Simulation summary

Calculations on orthorhombic AlISe in Pmn2₁ with HSE06 yield a theoretical VBM–CBM gap of 2.68 eV.

Calculations on cubic CrO(OH) (chromium(III) oxyhydroxide) in P2₁3 with r²SCAN+rVV10 yield a mean atomic volume of 7.4 Å³ per atom. Measurements on CrO(OH) (Pmn21) find a volume of 7.70 Å³/atom (diffraction).

Calculations on monoclinic GaLa₂NiO₆ in P2₁/c with r²SCAN+U yield a mass density of 7.14 g/cc and a decomposition energy ΔE_d (compound minus competing phases) of 27 meV atom⁻¹.

With r²SCAN+U, we obtain for monoclinic Fe₅Li₉O₁₄ in C2/m a total magnetic moment per atom of 0.46 μB per atom.